{"formula": "CaCdGe2N4", "sg": "Pc", "case": "(010) surface, against: water", "xc": "r2SCAN+rVV10", "semilocal ionisation energy [eV]": 4.51, "semilocal electron affinity [eV]": 2.63}
{"formula": "tetragonal HfMg2Te4", "sg": "P4122, tetragonal", "xc": "r2SCAN+rVV10", "volume [Å³ per atom]": 31.2}
{"formula": "tetragonal VZrSi", "sg": "I4/mmm, tetragonal", "xc": "r2SCAN", "largest atomic moment [μB]": 0.86, "magnetisation [T]": 0.00, "size of the spin polarisation at Fermi level [%]": 0.00, "lead of parallel spins over the best other order [meV per magnetic atom]": -11}
{"formula": "monoclinic Sr3Li4Ge2N6", "sg": "Cm, monoclinic", "xc": "PBEsol ΔSCF, scaled to measurement", "estimated energy of Ce³⁺'s lowest 4f-5d absorption [eV]": 1.97}
{"formula": "cubic InAuPa", "sg": "F-43m, cubic", "xc": "r2SCAN", "net moment [μB per atom]": 0.00}
{"formula": "trigonal Sn2Ga3Ba3SbO14", "sg": "P321, trigonal", "case": "(10-10) surface plane", "xc": "r2SCAN", "surface energy [J/m²]": 0.80}
{"formula": "cubic Th2Sc2O7", "sg": "Fd-3m, cubic", "xc": "r2SCAN", "volume [Å³ per atom]": 13.6}
{"formula": "orthorhombic CoTaGe", "sg": "Pnma, orthorhombic", "case": "(210) surface plane, slab: large", "xc": "learned potential, on a structure that it relaxed and DFT didn't", "adsorption energy of H by a learned potential, on a structure that it relaxed and DFT didn't [eV]": -0.95, "adsorption energy of N by a learned potential, on a structure that it relaxed and DFT didn't [eV]": -0.68, "adsorption energy of H less that of N by a learned potential, on a structure that it relaxed and DFT didn't [eV]": -0.27}
{"formula": "orthorhombic Mo2VC2", "sg": "Cmcm, orthorhombic", "xc": "r2SCAN", "shear modulus [GPa]": 156, "Young's modulus [GPa]": 402}
{"formula": "monoclinic GaFeO3", "sg": "C2/m, monoclinic", "xc": "HSE06", "largest atomic moment [μB]": 4.02, "magnetisation [T]": 0.00, "lead of parallel spins over the best other order [meV per magnetic atom]": -21, "experiment": "GaFeO3 (Pna21): ordered moment 4.5 μB (for Fe, Fe2 site); GaFeO3 (orthorhombic Pc2_1n, Pna21): saturation moment per atom 0.09 μB (ceramic, 5 K, vibrating sample magnetometry)"}
{"formula": "NaTa2N3", "sg": "P-3m1", "xc": "r2SCAN", "energy of formation [eV per atom]": -1.10}
{"formula": "Rh7AsP3", "sg": "R3m", "xc": "r2SCAN", "bulk modulus [GPa]": 199}